Calculations on ZrOsIrAl in F-43m with RPA@r2SCAN yield a formation energy per atom of -0.79 eV atom⁻¹.

With HSE06, we obtain for W4AlB in I422 a volume of 13.6 Å³ per atom.

With LDA, we obtain for V4W in R-3m a density of electronic states g(E) within roughly 0.2 eV on either side of the Fermi level of 1.341 states/eV per atom.

Calculations on GaAlPSb in P2221 with PBEsol yield a theoretical band-gap energy of 0.33 eV.

Calculations on Cd3Zn4Te7 in R3m with SevenNet-l3i5 (machine-learned potential) yield a volume of 32.4 Å³ per atom.

With PET-OMAD-S (machine-learned potential), we obtain for PbGe8Si3 in P3m1 (remark: without LO-TO splitting) a maximum zone-center phonon frequency (no LO-TO splitting) of 377 1/cm.

Calculations on MgCdS2 in R3m (+1.5% biaxial strain in the (0001) plane, other dimensions held) with PBEsol yield a ΔE vs. the undeformed cell of 4.284 meV atom⁻¹ and a mean in-plane normal stress in the tension-positive convention of 1.946 GPa.

Calculations on Ca2Au2PSb in P3m1 (under 1 GPa) with r2SCAN yield a wavenumber of the lowest-lying optical phonon at the Brillouin zone centre (negative if imaginary) of 51.73 1/cm.

Calculations on niobium monoxide in Pm-3m with PBEsol+DMFT yield a maximum PM-phase persistent d-shell moment of 0.130 μB, a largest unscreened (instantaneous) d-shell local moment of 1.581 μB and a quasiparticle mass enhancement of 1.131.

With HSE12, we obtain for cubic BaZrO3 in Pm-3m a Γ-point frequency of the computational cell's topmost phonon branch of 823.7 1/cm.

Calculations on YNi2Al in P4/mmm (on the lattice of ScNi2Al) with HSE06 yield a theoretical band-gap energy of 0.00 eV.

With r2SCAN, we obtain for Cd2Sn2SSe2Te in Pmm2 a density of 6.282 g/cm^3, a nearest-neighbor distance averaged over all atoms of 2.837 angstrom, a cell length a of 4.129 angstrom, a cell length b of 5.980 angstrom, a unit-cell parameter c of 8.347 angstrom and a mean distance d_avg of the 6 nearest atoms from the Cd site of 2.956 angstrom.

Calculations on Ta2NbV3Mn6 in Cmmm (+3% equibiaxial strain in (010)) with PET-OMat-S (machine-learned potential) yield a volume of 13.6 Å³ per atom.

With PBEsol, we obtain for o-hafnia in Pca2_1 (uniaxially strained by -4.5% along [001]) a theoretical min. direct gap of 4.302 eV. In the lab, unstrained HfO2 (monoclinic, P21/c) shows a smallest direct gap of 5.61 eV (powder, 300 K, diffuse reflectance).

With OFR2, we obtain for Ti3Cu in I4/mmm a volume of 15.3 Å³ per atom. As measured, Ti3Cu (P4/mmm) has a volume of 15.53 Å³/atom (diffraction).

With PBEsol, we obtain for NiSnGe in F-43m an incompressibility of 107 GPa.

Calculations on chalcopyrite AgInSe2 in I-42d with HSE06 yield a volume of 28.3 Å³ per atom. In experiments on AgInSe2 (I-42d), the volume is 27.27 Å³/atom (diffraction).

With r2SCAN+D3(BJ), we obtain for As2OSeS in P1 ((010)-plane biaxial strain: -2.4%, cell clamped out of plane) a nearest-neighbor distance averaged over all atoms of 2.113 angstrom, a shortest As–X distance (X in the first shell) of 1.790 angstrom and a largest As–ligand distance in the first coordination shell of 2.515 angstrom.

With r2SCAN, we obtain for RhNiZn2 in Fm-3m a volume of 12.5 Å³ per atom.

With MS0, we obtain for Cd3HgS3Se in Amm2 a volume of 26.5 Å³ per atom.

Calculations on Hf4PtPd in P4/mmm (uniaxially strained by -1.2% along [001]) with r2SCAN yield a wavenumber of the lowest-lying optical phonon at the Brillouin zone centre (negative if imaginary) of 58.75 1/cm.

With LDA, we obtain for Pb2SnSe2Te in P-3m1 (+4.5% biaxial strain in the (10-10) plane, other dimensions held) (remark: doubtful: the gap is so narrow that the bands may be crossed or inverted) a theoretical min. direct gap of 0.325 eV.

Calculations on Ta2GaGe in R3m with HSE06 yield a theoretical band-gap energy of 0.00 eV.

With PBEsol, we obtain for MgZnSn2Se3Te in Cm an electron effective mass m* of 0.21 m0.